Computed values

Cr₁₆O₂₃ (space group P2, No. 3) by r2SCAN+U → V/N 9.9 Å3/atom
B8 MgTe by r2SCAN+rVV10 → V/N 26.0 Å3/atom; vs experimental value: MgTe (P63mc): volume 33.00 Å³/atom (diffraction)
low-temperature 2H-BaMnO₃ by r2SCAN+U → V/N 13.8 Å3/atom; vs experimental value: volume 13.46 Å³/atom (diffraction)
AcP (space group Fm-3m) by HSE06 → V/N 31.1 Å3/atom